[r2SCAN0] IrPTe (P2₁3): volume = 18.1 Å³ per atom
[PBEsol] cadmium(II) selenide (CdSe) (R3m), uniaxial strain ε = -1% along [11̄00]: volume = 28.1 Å³ per atom [experiment: unstrained CdSe (P63mc): volume 28.05 Å³/atom (diffraction)]
[HSE06+D3] Sn3ZnO4 (Amm2), -2% biaxial strain in the (001) plane: volume = 16.8 Å³ per atom
[WC] TiZn2 (P-3m1): volume = 14.4 Å³ per atom [experiment: TiZn2 (P63/mmc): volume 15.19 Å³/atom (diffraction)]
[SOGGA] BeZnSe₂ (P4̄m2): volume = 19.4 Å³ per atom
[LDA] Ag₂PbSnCl₆ (R3): volume = 25.0 Å³ per atom
[HSE06] rubidium calcium tribromide (RbCaBr₃) (Pm3̄m): volume = 37.2 Å³ per atom
[SevenNet-l3i5 (machine-learned potential)] BaSr2S3 (Immm): volume = 31.6 Å³ per atom
[PBEsol] V₂FeW (P4/mmm): volume = 12.8 Å³ per atom
[SevenNet-0 (machine-learned potential)] Co₆Zn₃Si₂Ge (Cmmm): volume = 11.5 Å³ per atom
[PET-OMAD-S (machine-learned potential)] MgScAlS₄ (Imma): volume = 19.7 Å³ per atom
[r2SCAN] L10 CrPt (P4/mmm): volume = 14.3 Å³ per atom
[PBEsol] LiBeAs (P4/nmm), -1.5% isotropic strain within the (100) plane: volume = 13.8 Å³ per atom [experiment: unstrained LiBeAs (P4/nmm): volume 14.57 Å³/atom (diffraction)]
[PET-OMat-S (machine-learned potential)] double perovskite Sr2AlTaO6 (Fm-3m), -2.4% uniaxial strain along [001]: volume = 12.0 Å³ per atom
[WC] AlRuPdIn (F4̄3m): volume = 15.4 Å³ per atom
[MACE-MPA-0 (machine-learned potential)] NbFe2In (Fm-3m), +2% biaxial strain in the (110) plane: volume = 15.3 Å³ per atom
[r2SCAN] KLiZnTe2 (I-4m2): volume = 28.7 Å³ per atom
[HSE06] copper(II) metavanadate (CuV₂O₆) (P1̄), uniaxial strain ε = +0.5% along [001]: volume = 13.2 Å³ per atom
[PBEsol] antifluorite dilithium telluride: volume = 22.3 Å³ per atom [experiment: volume 22.93 Å³/atom (diffraction)]
[MS2] RhIrNi₂Al₄ (Pmm2): volume = 12.6 Å³ per atom
[vdW-DF3-opt2] CaRhNiSi2 (I-4m2): volume = 15.8 Å³ per atom
[r2SCAN+D3(BJ)] Rh₃Mg₂In (P4/mmm): volume = 15.1 Å³ per atom
[PBEsol] Ga₃BN₃P (P3m1): volume = 11.5 Å³ per atom
[HSE06] K₂AlF₆ (P3̄m1): volume = 14.4 Å³ per atom
[SCAN+rVV10] TiIrRhIn (I4̄m2), -0.5% isotropic strain within the (001) plane: volume = 15.2 Å³ per atom
[HSE06] PtCoO₂ delafossite, +2.4% isotropic strain within the (0001) plane: volume = 10.5 Å³ per atom
[MACE-MPA-0 (machine-learned potential)] ZrTiAs (I4/mmm), under 10 GPa: volume = 16.6 Å³ per atom
[r2SCAN] TiNb₂B₆ (R3̄m): volume = 9.0 Å³ per atom
[PET-MAD-S 1.6 (machine-learned potential)] Sn5GeSi3C (Cm), at 1.5 GPa: volume = 24.3 Å³ per atom
[PBEsol] Ba3CaIr2Ag2N2 (Fmmm): volume = 23.1 Å³ per atom
[HSE12s] Y₂Ni₂Sn (Immm): volume = 19.7 Å³ per atom
[AM05] HfTiSn₂C₄ (P3m1): volume = 15.2 Å³ per atom